Calculated properties

formula & space group & system & measured & theory & remark & electron band mass [mₑ] \\
\hline
wurtzite ZnTe & P6$_3$mc & +1% uniaxial strain parallel to [11$\bar{2}$0] & unstrained ZnTe (F-43m): electron mass 0.13 m_e & LDA & - & 0.08 \\
CuV2O6 & P-1 & -2% uniaxial strain along [001] & - & HSE06 & doubtful & 2.35 \\
Cs$_3$NbO$_4$ & Imm2 & +0.75% (001) biaxial strain & - & HSE06 & - & 0.54 \\
AgZnGaS$_3$ & Cm & -1% (001) biaxial strain & - & HSE06 & - & 0.20 \\
ScSeF & Pmmn & - & - & HSE06+D3 & doubtful & 4.24 \\
β-SnSe & Cmcm & +1% uniaxial strain parallel to [001] & - & rev-vdW-DF2 & doubtful: the gap is so narrow that the bands may be inverted & 0.19 \\
Ag4Cd2SiGeS8 & Pm & -1% biaxial strain in the (001) plane & - & r²SCAN & - & 0.20 \\
C$_4$F$_6$ & R$\bar{3}$m & P = 3 GPa & - & HSE06+D3 & doubtful & 4.14 \\
CaGeS$_2$O$_8$ & R$\bar{3}$m & - & - & r²SCAN & doubtful & 0.96 \\
PbMg$_2$Se$_2$Te & Immm & +0.75% uniaxial strain parallel to [001] & - & mTASK & - & 0.15 \\
K$_2$AgCoCl$_6$ & P$\bar{3}$m1 & - & - & GGA-PBEsol & - & 1.59 \\
LiO$_2$I & P4$_2$/ncm & - & - & r2SCAN+D3(BJ) & doubtful & 1.90 \\
CaTiN$_2$O$_8$ & C2/m & - & - & r²SCAN & doubtful & 1.76 \\
C5H12N2S & P21/c & - & - & r2SCAN+D4 & - & 3.12 \\
C$_{11}$H$_8$BrN$_3$O & P$\bar{1}$ & P = 4 GPa & - & r2SCAN+D3(BJ) & doubtful & 2.31 \\
HfZr$_3$Se$_8$ & P$\bar{4}$m2 & - & - & GGA-PBEsol & doubtful: the gap is so narrow that the bands may be inverted & 0.47 \\